Simulation summary

When Sr3Cu2In4 (C2/m) is calculated with PET-MAD-S 1.6 (machine-learned potential), the volume per atom is 27 Å³ per atom.
When a neutral Zr monovacancy (V_Zr) (13-fold site) in Zr6RuTe2 (P31m) (calculated in a cell of 27 atoms) is calculated with DFT (PBEsol), the mean density of states in a window of roughly ±0.4 eV centred on EF is 0.848 states/eV per atom.
When Y2SnS (I4_1/amd) is calculated with DFT-LDA (remark: doubtful: it includes the strain energy of another functional's geometry), the formation energy per atom is -1.5 eV/atom.
When a Cd-on-Bi substitution (Cd_Bi) in Ba2BiTaO6 (R-3) (1 out of 7) is calculated with HSE06 hybrid DFT, the calculated widest band gap in the vicinity of the Fermi level is 3.768 eV and the calculated E_LUMO − E_HOMO is 0.000 eV. When Ba2BiTaO6 (R-3) is measured, the band gap is 3.2 eV (film, 40 nm, optical absorption).
We ran r2SCAN meta-GGA on Sc2Pt4AlGe (Amm2) and found that its a is 7.161 Å, its b-axis lattice constant is 3.556 Å and its length of lattice vector c is 10.37 Å.
When a Nb-on-Ta substitution (Nb_Ta) in Ta2Pt3S2Se8 (P-1) (1 out of 4) is calculated with optB88-vdW (remark: doubtful: it includes the strain energy of another functional's geometry), the energy of substitution is -0.1 eV.
We ran PET-OMat-S (machine-learned potential) on the Y2PdGa (110) surface (P4/mmm) (4.9 Å thick layer) and found that its surface energy σ is 0.9 J m⁻².
When Pb substituting for Sb in Ba6PtSb2 (P31m) (1 in 6) is calculated with MACE-MPA-0 (machine-learned potential), the energy of substitution is 1.1 eV.
We ran r2SCAN meta-GGA on TiNb5Ge3 (R3) and found that its volume per atom is 18 Å³ per atom.
When a Mg-on-Al substitution (Mg_Al) in B2 RuAl (1 out of 16) is calculated with HSEsol, the mean density of states in a window of roughly ±0.4 eV centred on EF is 0.608 states/eV per atom.
When a neutral Sb monovacancy (V_Sb) in Hf5Co2Sb (Fmmm) (calculated in a cell of 32 atoms) is calculated with HSE06 hybrid DFT, the mean density of states in a window of roughly ±0.4 eV centred on EF is 0.662 states/eV per atom.
When In2AlAs2Sb (Cm) is calculated with r2SCAN meta-GGA (remark: doubtful), the hole effective mass mh* harmonically averaged over directions is 0.105 m0.
We ran TASK on xenotime-type ScAsO4 (remark: doubtful) and found that its average electron effective mass is 0.68 m0.
When the CdHg2Se2Te (100) surface (Cmc2_1) (6.6 Å thick layer) is calculated with HSE06 hybrid DFT, the calculated Eg^dir is 2.227 eV.
When the BaMoF6 (11-20) surface (R-3m) (11.2 Å thick layer) is calculated with r2SCAN meta-GGA, the largest atomic spin magnetic moment is 1.260 μB.
We ran PET-OMAD-S (machine-learned potential) on the Ca4Al2N (110) surface (I4_1/amd) (6.8 Å thick layer) and found that its surface energy σ is 0.8 J m⁻².
We ran HSE06 hybrid DFT on a Sb-on-vanadium substitution (Sb_V) in MgV2O4 (I4_1/amd) (1 out of 8) (remark: doubtful: it includes the strain energy of another functional's geometry) and found that its energy of substitution is 5.9 eV.
We ran WC on the Ta5W (101) surface (P4/mmm) (12.4 Å thick layer) and found that its mean density of states in a window of roughly ±0.2 eV centred on EF is 1.102 states/eV per atom.
When a neutral Ga monovacancy (V_Ga) (site 3 of 3) in InGa2As3 (Pmm2) (pure-element reservoirs, 24-atom supercell) is calculated with PET-MAD-S 1.6+D3(BJ) (machine-learned potential), the E_f is 3.6 eV.
We ran PBE0 on a Pb-on-Bi substitution (Pb_Bi) (site 2 of 2) in Bi2O2ClBr (P4mm) (1 out of 8) (remark: doubtful: a hybrid seldom loses a moment, so this one has probably kept a false state from its start) and found that its calculated widest band gap in the vicinity of the Fermi level is 2.761 eV, its calculated E_LUMO − E_HOMO is 0.000 eV, its total magnetic moment per cell is 0.000 μB and its largest atomic spin magnetic moment is 0.000 μB.
When a Zr-on-Hf substitution (Zr_Hf) in CaHf2Ir2 (I4/mmm) (1 out of 10) is calculated with HSE06 hybrid DFT, the energy of substitution is 0.1 eV.
We ran DFT (PBEsol) on the LaPd2Ga (11-20) surface (R-3m) (6.6 Å thick layer) and found that its mean density of states in a window of roughly ±0.2 eV centred on EF is 0.596 states/eV per atom.
We ran MS-B86bl on the (11-20) surface of MoPd3 (R-3m) (8.2 Å film) (remark: doubtful: it includes the strain energy of another functional's geometry) and found that its surface energy σ is 2.0 J m⁻².
When AgCuS (Pnma) is calculated with HSE06 hybrid DFT (remark: doubtful), the calculated Eg^dir is 1.201 eV. In the lab, AgCuS (room-temperature orthorhombic (beta), Cmc21) shows a band gap of 0.9 eV (optical diffuse reflectance).